orthorhombic TaAlSi (No. 63) by r²SCAN → volume 15.2 A^3/atom
orthorhombic ScGaO₃ (No. 60) by r²SCAN → volume 11.5 A^3/atom
hexagonal boron monosulfide (No. 194) by HSE06+D3 → volume 13.2 A^3/atom
dolomite-type SrSn(BO3)2 (R-3) by r²SCAN → volume 11.9 A^3/atom; vs observed: volume = 11.82 Å³/atom (diffraction)
InSbS3 (Pnma) by r2SCAN+rVV10 → volume 25.9 A^3/atom
Zr3Te2I6 (P-3m1) by r2SCAN+rVV10 → volume 34.6 A^3/atom
tetragonal FeNi₂Pt (No. 131) by r²SCAN → volume 12.2 A^3/atom
monoclinic NaGeTe₂ (No. 13) by r2SCAN+rVV10 → volume 32.0 A^3/atom
monoclinic monocalcium aluminate (No. 11) by r²SCAN → volume 10.8 A^3/atom; vs observed: CaAl2O4 (P21/c): volume = 12.76 Å³/atom (diffraction)
Sc3Rh4Al (P4/mmm) by PBEsol → volume 15.3 A^3/atom
tetragonal In₂GeSe (No. 122) by r2SCAN+rVV10 → volume 29.2 A^3/atom
Mg4V6N12Te (I-43m) by r²SCAN → volume 15.5 A^3/atom
monoclinic MgTaVIr₃Sb₃ (No. 8) by r²SCAN → volume 19.4 A^3/atom
Bi2(CO3)3 (Cm) by rev-vdW-DF2 → volume 11.6 A^3/atom
cubic SrAlO₃ (No. 221) by r²SCAN → volume 11.0 A^3/atom
hexagonal CrRu₅B₁₂ (No. 187) by r²SCAN → volume 8.7 A^3/atom